Simulation summary

Formula  Space group  Case  Functional  Remark  Result  expt.
lithium niobite (LiNbO2)  -  Va_Nb (q = 0), 32 atoms/cell  LDA  doubtful  net spin moment of the cell 0.117 μB; largest spin moment on one atom 0.014 μB  -
(010) ZrTi2N3 surface  Immm  t_film = 4.4 Å  GGA-PBEsol  -  work function 2.63 eV  -
InGaSeTe  R3m  two-dimensional crystal, 1 ML  HSE06@PBE  doubtful  electron affinity 3.84 eV  -
Hf2S3Se  Cm  -  r2SCAN+D3(BJ)  -  formation energy -1.81 eV per atom  -
SnSi5C6  C2  C_i (q = 0), 36 atoms/cell  GGA-PBE  -  net spin moment of the cell 2.002 μB; largest spin moment on one atom 0.260 μB  -
PtPdSe2Te2  -  two-dimensional crystal  PBE0@PBE  doubtful  ionization potential 6.04 eV  -
Ti8Si7Ge  C2/m  Ga substituting for Si (site 3 of 4), 1 in 14  LDA  doubtful: it includes the strain energy of another functional's geometry  substitution energy 0.13 eV  -
(010) In2AlGaP4 surface  Cm  t_film = 6.1 Å  GGA-PBE  -  computed band gap 0.68 eV  bulk Al0.25Ga0.25In0.5P (alloy, F-43m): band gap 2.25 eV (disordered alloy, at direct-indirect crossover composition)
Ta2NbC3  C2/m  S_C (site 2 of 2), site fraction 1/15  GGA-PBE  -  density of states within about 0.4 eV of the Fermi level 0.346 states/eV per atom  -
LaYNb2O8  C2  -  HSE  -  computed widest gap near the Fermi level 5.255 eV; computed gap between filled and empty levels 5.255 eV  -
SbGaSe2Te  Cm  -  PBE+D3(BJ)  -  volume 25.4 Å³ per atom  -
(100) InAl2PAs2 surface  Imm2  t_film = 4.1 Å  HSE  -  computed smallest direct gap 2.734 eV  -
2H-WSe2  -  +4.5% biaxial strain in the (0001) plane  PBE+D3(BJ)  -  computed widest gap near the Fermi level 0.587 eV; computed gap between filled and empty levels 0.587 eV  unstrained WSe2 (layer-type, P63/mmc): band gap 1.2 eV
BaSr3Mn4O12  P-6m2  -  GGA-PBE  not the ground state  density 5.451 g/cm³; mean distance to the nearest neighbour 2.086 Å; lattice constant a 5.558 Å; lattice constant c 9.244 Å; mean distance from Sr to its 12 nearest neighbours 2.820 Å; mean distance from Ba to its 12 nearest neighbours 2.824 Å  -
(311) CaF2-type CoSi2 surface  -  t_film = 9.6 Å  GGA-PBEsol  -  work function 4.96 eV  CoSi2 (Fm-3m): work function 4.77 eV (photoemission in ultrahigh vacuum)
zinc-blende SiSn  -  -  PET-OMAD-S (machine-learned potential)  -  bulk modulus 56 GPa  -